DFT results

HSE06 hybrid DFT predicts that an O vacancy near the interface of HfO2/SiO2 on the (110) surface of Si (0.5 Å into the amorphous SiO2 from interface 1, the upper (110) face of Si against SiO2, total charge 0, reaction: Si-Si + H2 → Si-H + H-Si) (remark: one path at one site in one model; not checked against measurements) has an energy of the initial state relative to the neutral site alone and H2 in the gas of 0.81 eV, an energy of the transition state relative to the neutral site alone and H2 in the gas of 2.08 eV and an energy of the final state relative to the neutral site alone and H2 in the gas of 0.11 eV.
rev-vdW-DF2 predicts that the loss of one H atom from adsorbed SiH2Cl2 to the Mo(321) surface, leaving SiHCl2* and H* (remark: not checked against measurements) has a reaction energy (each species adsorbed separately) of -2.81 eV.
rev-vdW-DF2 gives CCC adsorbed on Si-terminated NiSi2(111) a shortest bond from adsorbate C to surface Si of 1.84 Å, a shortest bond from adsorbate C to surface Ni of 2.07 Å and a longest C-C bond length within the adsorbate of 1.39 Å.
ωB97M-V//PBE0-D3(BJ) gives the gas-phase reaction [MgI2]2 → 2 MgI2 (remark: not checked against measurements) a dissociation enthalpy at 298 K of 137.5 kJ/mol, a Gibbs energy of reaction at 298 K and 1 bar of 95 kJ/mol, a Gibbs energy of reaction at 500 K and 1 bar of 63 kJ/mol and a Gibbs energy of reaction at 700 K and 1 bar of 32 kJ/mol.
r2SCAN+rVV10 gives SrHfO3 in the hexagonal 4H structure (fully relaxed) (remark: not checked against measurements; the 4H hexagonal cell's phonons weren't tested) an energy relative to the perovskite phase of 739.7 meV per formula unit.
HSE06 hybrid DFT predicts that an interstitial C atom next to an interstitial O atom in diamond cubic silicon (overall spin moment 1 μB when the defect charge is +1, 0 μB when it is 0) has a mass-weighted displacement ΔQ between the charge states (+1/0) of 0.79 amu^½ Å and a largest displacement of an atom between the charge states (+1/0) of 0.06 Å.
B2GP-PLYP-D3(BJ)//ωB97X-D3(BJ) predicts that the gas-phase dissociative electron attachment e⁻ + NbEtF4 → NbF4 + C2H5⁻ (remark: not checked against measurements) has a thermochemical threshold energy at 0 K of 2.58 eV.
rev-vdW-DF2//r2SCAN+rVV10 predicts that the ligand transfer O* + Htfac → O-H* + tfac* (tfac = trifluoroacetylacetonate), which hands tfac to a top Si atom (originally bonded to 4 O) on amorphous SiO2 at a free-OH density of 1.4 nm⁻² (1.45 nm² slab cell) (remark: not checked against measurements; one patch of a glass that a learned potential made; other bonds change too; the site is in a strained three-membered ring; the surface is metastable, as it has a lower form) has a reaction energy (from the separated reactants to the product) of -1.11 eV.
ωB97M-V//ωB97X-D3(BJ) predicts that gaseous InMe2(NC4H8) (name: dimethyl(pyrrolidino)indium) has a change in the cation's energy on relaxing from the neutral's geometry of -0.66 eV.
transition-state theory with Eckart tunneling on PW6B95-D3(BJ)//ωB97X-D3(BJ) gives the gas-phase reaction Al(CH3CH(CH3)O)(CH3)2 + HOSiH2OSiH2OH → Al(OSiH2OSiH2OH)(CH3CH(CH3)O)(CH3) + CH4 (second reactant: a molecular model of a pair of neighbouring silanols; surface modeled: silica) (remark: not checked against measurements; a proton relay through the neighboring OH wasn't searched, and can be far lower; overstated, as the saddle lies below the reactants) a log10 of the rate constant in cm³ molecule⁻¹ s⁻¹ (100 °C, high-pressure limit) of -10.5, a log10 of the rate constant in cm³ molecule⁻¹ s⁻¹ (200 °C, high-pressure limit) of -12.0, a log10 of the rate constant in cm³ molecule⁻¹ s⁻¹ (300 °C, high-pressure limit) of -13.0 and a log10 of the rate constant in cm³ molecule⁻¹ s⁻¹ (400 °C, high-pressure limit) of -13.7.
ωB97X-D3(BJ) gives gaseous SnFCl3⁻ (doublet, anion of: trichlorofluorotin) a Hirshfeld charge on the Sn atom of 0.39 e, a Hirshfeld charge on the F atom of -0.34 e, a Hirshfeld charge on each Cl atom of -0.35 e, a Hirshfeld spin population on the Sn atom of 0.41, a Hirshfeld spin population on the F atom of 0.02 and a Hirshfeld spin population on each Cl atom of 0.20.
r2SCAN meta-GGA predicts that GaAs (F-43m) at a substitutional Ge doping level of 3.4×10²⁰ cm⁻³ (As-site dopant fraction x = 1.56%) (periodic charge-neutral doping, pristine r2SCAN lattice constants) has a mean linear lattice strain if the cell were freed of 0.010 % and a linear lattice strain per dopant density of 0.30 Å³.
HSE06 on r2SCAN geometries predicts that an In atom (bonded to 4 O; to 5 O without the defect; 2.49 Å from the defect) at an O vacancy (charge +2; the missing O was bonded to 3 In and 1 Ga; nearest metals Ga at 1.6 Å, In at 2.1 Å, In at 2.5 Å, In at 2.8 Å and In at 3.3 Å) in non-crystalline In–Ga–Zn oxide with [In]:[Ga]:[Zn] = 4:1:1 (remark: such values missed their lab check, which had only other elements; a learned potential made the glass) has a quadrupole coupling C_Q of ¹¹⁵In of 381 MHz.
r2SCAN+rVV10 gives a surface O atom (bonded to 2 Zr, and to Hf of the adsorbate; 0.1 Å below the adsorbate-free surface's top heavy atom; one of 2 alike) beside the adsorbed product of the step HfCl3* → HfCl2* + Cl* (earlier: HfCl4 dissociates at its bond to Cl) on bare monoclinic ZrO2(-111) (coverage 0.75 per nm²) (remark: the product may have lower forms) a shortest bond length O-Zr of 2.15 Å, a longest bond length O-Zr of 2.27 Å and a bond length O-Hf (to the adsorbate) of 2.07 Å.
transition-state theory with Eckart tunneling on PBE0-D3(BJ)//ωB97X-D3(BJ) (ωB97X-V for some structures) gives the metathesis reaction MoOF4 + Si2H6 → MoH(O)F3 + SiH3SiH2F in the gas phase (remark: not checked against measurements) a log10 of the rate constant in cm³ molecule⁻¹ s⁻¹ (100 °C, high-pressure limit) of -25.3, a log10 of the rate constant in cm³ molecule⁻¹ s⁻¹ (200 °C, high-pressure limit) of -22.9, a log10 of the rate constant in cm³ molecule⁻¹ s⁻¹ (300 °C, high-pressure limit) of -21.3 and a log10 of the rate constant in cm³ molecule⁻¹ s⁻¹ (400 °C, high-pressure limit) of -20.2.
ωB97M-V/C-PCM//B3LYP-D4 gives Si–O bond cleavage in Si(OSiH3)2F-OSiH3 (SiO2 cluster model) by two HF molecules in aqueous solution (associative route in 1 M pre-associated etchant with 3 extra explicit solvent waters) (remark: this method missed its lab check) a Gibbs energy of the reactant complex relative to the separated reactants (25 °C) of 41.0 kJ/mol, a Gibbs energy of the first transition state relative to the separated reactants (Si-F forms and H transfer, 25 °C) of 75.1 kJ/mol, a Gibbs energy of the first intermediate relative to the separated reactants (adduct, 25 °C) of 51.1 kJ/mol, a Gibbs energy of the second transition state relative to the separated reactants (2 H transfers, 25 °C) of 60.4 kJ/mol, a Gibbs energy of the second intermediate relative to the separated reactants (adduct, 25 °C) of 53.5 kJ/mol and a Gibbs energy of the third transition state relative to the separated reactants (Si-O breaks, 25 °C) of 63.1 kJ/mol.
r2SCAN + T-matrix and Boltzmann transport predicts that C on Ga's site in alpha-Ga2O3 (R-3c) (charge +1, C relaxed off the site, no free-carrier scattering, averaged over directions) (remark: this method missed its lab check on dopants that give free carriers; the defect's scattering is probably a little low) has a lattice thermal conductivity at 300 K (1e17 defects/cm³) of 16.3 W/(m K), a lattice thermal conductivity at 300 K (1e18 defects/cm³) of 16.3 W/(m K), a lattice thermal conductivity at 300 K (1e19 defects/cm³) of 15.9 W/(m K), a lattice thermal conductivity at 300 K (1e20 defects/cm³) of 13.1 W/(m K) and a lattice thermal conductivity at 300 K (1e21 defects/cm³) of 6.96 W/(m K).
Experimentally, HfRu (Pm-3m) has a = 3.233 Å (diffraction). GGA-PBEsol gives B2 HfRu (Pm-3m) a lattice constant a of 3.209 Å.
r2SCAN+rVV10 gives charge-compensated Ni-doped tetragonal Hf0.5Zr0.5O2 (P42/nmc) with Ni on 6.25% of cation sites and vacancies on 3.12% of O sites (fully relaxed, single Hf15Zr15Ni2O62 SQS) (remark: the tetragonal cell is distorted, and is tetragonal only on average) an effective coordination number of Ni of 4.9, a mean bond length of Ni of 2.036 Å, an effective coordination number of Hf of 6.5, a mean bond length of Hf of 2.125 Å, an effective coordination number of Zr of 6.8 and a mean bond length of Zr of 2.156 Å.
PBEsol ΔSCF on r2SCAN geometries gives an added B atom (bonded to 1 O at 1.49 Å, 3 Ti at 2.18 to 2.31 Å and 1 Hf at 2.36 Å; 1.6 Å into the orthorhombic Hf0.5Zr0.5O2 from the electrode's outer plane that the polarization points towards) at interstitial B (1.6 Å into the orthorhombic Hf0.5Zr0.5O2 from the electrode's outer plane that the polarization points towards) in a stack of orthorhombic Hf0.5Zr0.5O2 between TiN(111) electrodes with 5.6 more O per nm² (remark: atoms' shifts narrowly missed their lab check; one small model of the interface; the oxide has a head-to-head domain wall; includes a wider rearrangement of the stack; atoms move off their sites; the oxide's binding energies are probably too high) a core-level B 1s binding energy (from the Fermi level, calibrated to one measured line) of 188.75 eV.
r2SCAN+rVV10 on rescaled rev-vdW-DF2 geometries predicts that the NiSi(111) slab with one As atom substituted at the Ni site 1.7 Å below its Ni/Si-terminated surface (indexed with b < a < c) (remark: the same calculation in rev-vdW-DF2 missed its lab check on pure metals; metastable, as the impurity lies over 1 eV lower away from the site) has a substitution energy (As taken from gaseous AsH3 minus 3/2 H2, Ni returned to ferromagnetic solid Ni) of 2.09 eV.
HSE06 on r2SCAN geometries predicts that an In atom (neighbours O at 2.08, 2.10, 2.12 and 2.14 Å; nearest metal Ga at 2.99 Å; 1.84 Å from the defect) at an O vacancy holding one H (charge 0; as H on metal; the missing O was bonded to 3 In and 1 Zn; nearest metals Ga at 1.7 Å, In at 1.8 Å, In at 2.3 Å, Zn at 2.9 Å and In at 3.6 Å) in non-crystalline In–Ga–Zn oxide with [In]:[Ga]:[Zn] = 2:1:1 (remark: a learned potential made the glass; this form is never the stable one in HSE06) has a net s spin on the atom (in its PAW sphere) of 0.021 electrons, a net p spin on the atom (in its PAW sphere) of 0.020 electrons and a net d spin on the atom (in its PAW sphere) of 0.011 electrons.
rev-vdW-DF2 predicts that bond cleavage in H2O* yielding OH* and H* on the (0001) facet of Ru after preadsorption of 1.9 C5H4Et per nm² (slab cell with a surface area of 1.59 nm²) (remark: this method missed its lab check on clean surfaces' barriers; the clean surface's cell may differ in width) has an energy of the transition state less that on the clean surface, both relative to the gas of -0.08 eV.
PBEsol on r2SCAN+rVV10 geometries predicts that a substrate-free SnO2 film (tetragonal rutile, P42/mnm) with (100) orientation and 6 layers of cations (2 by 1 cell, each surface having taken up 2 HCl for every 30 Å²) (remark: not checked against measurements; sensitive to the arrangement of H) has a magnitude of the difference between its faces' vacuum levels of 0.00 eV.